We ran r2SCAN+rVV10 on orthorhombic ZnSb (space group Pbca) and found that its longitudinal sound speed is 4.06 km s⁻¹, its transverse sound velocity is 2.36 km s⁻¹ and its ΘD is 269 K. Experimentally, it has a longitudinal speed of sound of 3.912 km/s (300 K, Hill average of the ultrasonic elastic constants of Balazyuk et al.), a transverse speed of sound of 2.245 km/s (300 K, Hill average of the ultrasonic elastic constants of Balazyuk et al.) and a Debye temperature of 225 K (orthorhombic, 80 K). We ran PBE on orthorhombic stannous sulfide (space group Pnma) and found that its longitudinal sound speed is 3.06 km s⁻¹, its transverse sound velocity is 1.83 km s⁻¹ and its ΘD is 200 K. As measured, it has a longitudinal speed of sound of 3715 m/s (ultrasonic pulse echo), a transverse speed of sound of 1701 m/s, or 1.701 km/s (ultrasonic pulse echo) and a Debye temperature of 198 K (from elastic constants, ultrasonic pulse echo). We ran LDA on rhombohedral elemental bismuth and found that its longitudinal sound speed is 2.60 km s⁻¹, its transverse sound velocity is 1.38 km s⁻¹ and its ΘD is 138 K. Experiment gives it a longitudinal speed of sound of 2.18 km/s (plate (bulk) velocity), a transverse speed of sound of 1.1 km/s (293 K, isotropic solid) and a Debye temperature of 115 K (from elastic constants). We ran vdW-DF-cx on beta-iron disilicide and found that its longitudinal sound speed is 8.53 km s⁻¹, its transverse sound velocity is 5.14 km s⁻¹ and its ΘD is 733 K. In experiments on it, the Debye temperature is 630 K (0 K, calorimetric, heat capacity). When Nb3Au (space group Pm-3n) is calculated with vdW-DF3-opt2, the longitudinal sound speed is 4.98 km s⁻¹, the transverse sound velocity is 2.38 km s⁻¹ and the ΘD is 297 K. In experiments on it, the Debye temperature is 280 K (A15, calorimetric). We ran PBE on In3Yb (space group Pm-3m) and found that its longitudinal sound speed is 3.03 km s⁻¹, its transverse sound velocity is 1.76 km s⁻¹ and its ΘD is 197 K. When PtHg (space group P4/mmm) is calculated with BLYP, the longitudinal sound speed is 2.81 km s⁻¹, the transverse sound velocity is 1.03 km s⁻¹ and the ΘD is 128 K. Measurements on PtHg (phase not stated) find a Debye temperature of 206 K (from two-phase Hg63Pt37 sample, Mössbauer recoil-free fraction). We ran PBEsol on vanadium hemicarbide (space group Pbcn) and found that its longitudinal sound speed is 8.55 km s⁻¹, its transverse sound velocity is 4.66 km s⁻¹ and its ΘD is 704 K. Experiment gives V2C (phase not stated) a Debye temperature of 490 K (calorimetric, low-temperature specific heat).